With r2SCAN, we obtain for rhombohedral chromium(III) chloride in R-3, No. 148 (remark: the magnetic order is undecided) a net magnetic moment of 0.75 μB per atom. In experiments on it, the saturation moment per atom is 0.75 μB (rhombohedral low-temperature phase, in a saturating field, 2 K, magnetization). With r2SCAN, we obtain for ZnZrF6 in R-3 a volume of 14.7 Å³ per atom. Calculations on BBeFe in Pnma, No. 62 with r2SCAN yield a largest atomic moment of 1.37 μB, a magnetisation of 0.00 T, a size of the spin polarisation at Fermi level of 0.0 % and a lead of parallel spins over the best other order of -53 meV per magnetic atom. Calculations on Fe3Ge2MnW in R3m, No. 160 with PBE yield a net magnetic moment of 0.43 μB per atom. Calculations on B5Ca2Ir3Pt6 in P3m1, No. 156 with r2SCAN yield a theoretical band gap of 0.00 eV. Calculations on Mg5Fe2H12 in Cm with r2SCAN yield a density of 2.61 g/cm³, an energy above competing phases of 65 meV/atom and a cohesive energy of 2.65 eV/atom. Calculations on CsFeSiO4 in F-43m with PBE yield a density of 3.49 g/cm³, an energy above competing phases of 15 meV/atom and a cohesive energy of 5.31 eV/atom. With r2SCAN, we obtain for AlFe8Ga3 in Imm2, No. 44 a formation energy of -0.11 eV per atom.